Calculated properties

Formula & Symmetry & Case & Theory & Remark & Result & observed \\
\hline
orthorhombic HfRhPb & Pnma & uniaxial [100] strain of +0.75% & r²SCAN & - & electronic density of states near the Fermi level (within about 0.4 eV) 0.531 states/eV per atom; strain-induced change in total energy 0.220 meV/atom; longitudinal stress in uniaxial tension (+) or compression (−) 0.544 GPa & - \\
tetragonal FeGeAl & I4mm & - & PBEsol+SOC & - & electronic density of states near the Fermi level (within about 0.2 eV) 0.290 states/eV per atom; highest spin magnetic moment among all atomic sites 1.108 μ_B; maximum absolute local orbital moment 0.027 μ_B & - \\
tetragonal CsRbIrCl4Br2 & I-4m2 & (001) in-plane biaxial strain of +1.2% & r²SCAN & - & lattice parameter along the a axis 7.533 angstrom; unit-cell edge length c 9.668 angstrom; D_calc 4.311 g/cm3; average distance from each atom to its closest neighbor 2.654 angstrom; minimum first-shell distance around Br 2.466 angstrom; largest Br–ligand distance in the first coordination shell 2.466 angstrom & - \\
rock-salt LiCl & Fm-3m & - & HSE06@PBE & - & computed bandgap energy 7.9 eV & band gap 9.5 eV (rock-salt, approximate) \\
orthorhombic tridymite (SiO2) & C2221 & - & HISS & - & CBM effective mass 0.59 m0 & SiO2 (amorphous): electron mass 0.5 m_e (film, tunnelling effective mass, thermally grown thin oxide, Fowler-Nordheim tunnelling) \\
triclinic GaTaO4 & P1 & - & HSE12 & - & computed direct gap Eg,dir 5.210 eV & - \\
orthorhombic Cu2GeSeTe2 & Cmc21 & - & BEEF-vdW & doubtful: it includes the strain energy of another functional's geometry & ΔHf -0.1 eV atom⁻¹ & - \\
tetragonal CO2 & P42/mnm & - & SCAN+rVV10 & - & V/N 13 Å3/atom & CO2 (Pa-3): volume 14.82 Å³/atom (150 K, diffraction) \\
Zn3MnO4 & Pmmm & - & rigid-ion Morse (force field) & - & V/N 10 Å3/atom & - \\
Ti3CrB4 & R-3m & - & PET-OMat-S (machine-learned potential) & - & ΔHf -0.3 eV atom⁻¹ & - \\
triclinic C4H12F4O2Se2Sn2 & P-1 & - & HSE06+D3(BJ) & - & computed direct gap Eg,dir 5.010 eV; hole effective mass (harmonic mean over directions) 2.153 m0 & - \\
orthorhombic W3C2 & Cmcm & - & GGA-PBEsol & - & D_calc 16.94 g/cm3; average distance from each atom to its closest neighbor 2.146 angstrom; lattice parameter along the a axis 2.952 angstrom; cell length b 10.01 angstrom; unit-cell edge length c 7.640 angstrom; average of the 4 shortest interatomic distances from the W site 2.173 angstrom & - \\
monoclinic GdTaS4 & C2/c & - & r²SCAN & - & CBM effective mass 0.48 m0 & - \\
orthorhombic LaSc3O6 & Imm2 & - & HSEsol & - & computed direct gap Eg,dir 5.207 eV & - \\
hexagonal Y3RuSn3Ge2 & P-62m & uniaxial strain ∥ [1-100]: +1.5%, transverse dimensions constant & GGA-PBEsol & - & electronic density of states near the Fermi level (within about 0.2 eV) 0.542 states/eV per atom; strain-induced change in total energy 1.001 meV/atom; longitudinal stress in uniaxial tension (+) or compression (−) 1.082 GPa & - \\
rhombohedral Sc4Ag2CuAl & R-3m & - & vdW-DF3-opt2 & - & ΔHf -0.3 eV atom⁻¹ & - \\